First-principles data

compound & symmetry & case & experiment & functional & remark & result \\
\hline
monoclinic InSe & - & +3.6% biaxial strain in the (001) plane, other dimensions held & unstrained InSe (phase not stated): band gap = 1.3 eV (300 K) & DFT-HSE06 & - & theoretical energy band gap 0.86 eV \\
Sc2Se2Te & - & 2D sheet & - & DFT-PBEsol & doubtful & E_vac − E_CBM 4.93 eV \\
beta-GaSe & P6_3/mmc & - & band gap = 2.0 eV & GW (G0W0@PBEsol) & - & theoretical energy band gap 1.63 eV \\
AlGaNi2 & P4/mmm & +1% biaxial strain in the (110) plane & - & DFT-PBE & - & unit cell dimension a 4.086 Å; cell parameter along the c axis 2.956 Å; calculated density 7.206 g cm⁻³; ⟨dNN⟩ 2.522 Å; minimum first-shell coordination distance d_min of Ga 2.522 Å; longest Ga bond length in the first coordination shell 2.522 Å \\
GeSi2 & Imm2 & at 2 GPa & - & DFT-PBEsol & - & volume 20.5 Å³/atom \\
CoMoS2Se2 & - & sheet, -1.5% uniaxial strain in its plane, at right angles to a shortest lattice vector & - & MACE-MPA-0 (machine-learned potential) & - & strain energy per atom 2.168 meV atom⁻¹; σ2D (uniaxial, tensile positive) -1.475 N/m \\
Ge2N2O & Cmc21 & +2.4% biaxial strain in the (100) plane & - & DFT-PBE & doubtful & strain energy per atom 9.198 meV atom⁻¹ \\
SnZnO3 & R32 & +2.4% biaxial strain in the (0001) plane & - & DFT-PBE & - & unit cell dimension a 5.474 Å; cell parameter along the c axis 14.15 Å; calculated density 6.295 g cm⁻³; ⟨dNN⟩ 2.080 Å; minimum first-shell coordination distance d_min of Zn 2.083 Å; longest Zn bond length in the first coordination shell 2.083 Å \\
Pd2Si & Fm-3m & +1.5% biaxial strain in the (001) plane & - & BLYP & without LO-TO splitting & highest optical phonon frequency at Γ 261 cm^-1 \\
antifluorite Be2C & - & -1.5% uniaxial strain along [111] & - & HSE06@PBE & - & theoretical minimum vertical band gap 4.961 eV \\
Te2Ta2Se9 & Fdd2 & - & - & DFT-r2SCAN & - & reciprocal of the direction-averaged inverse hole effective mass 0.813 m_0 \\
D022 Al3Nb & - & +2.25% shear strain between [110] and [001] & - & AM05 & - & wavenumber of the lowest-lying optical phonon at the Brillouin zone centre (negative if imaginary) 176.6 cm^-1 \\
2H-Au & - & - & - & PBEsol+D3 & doubtful & electronic density of states near the Fermi level (within about 0.2 eV) 0.318 states/eV per atom \\
TcO2 & P42/mnm & - & - & DFT-PBE & - & electronic density of states near the Fermi level (within about 0.2 eV) 0.649 states/eV per atom; total energy with respect to the P21/c structure 49.28 meV atom⁻¹ \\
Si2GeSn & P3m1 & at 4 GPa & - & LDA+SOC & - & volume 22.3 Å³/atom \\
Sn3Ge3Si2 & Pmm2 & +1% uniaxial strain along [010] & - & DFT-PBEsol & - & strain energy per atom 0.742 meV atom⁻¹; stress along the uniaxial loading direction (positive for tension) 0.968 GPa \\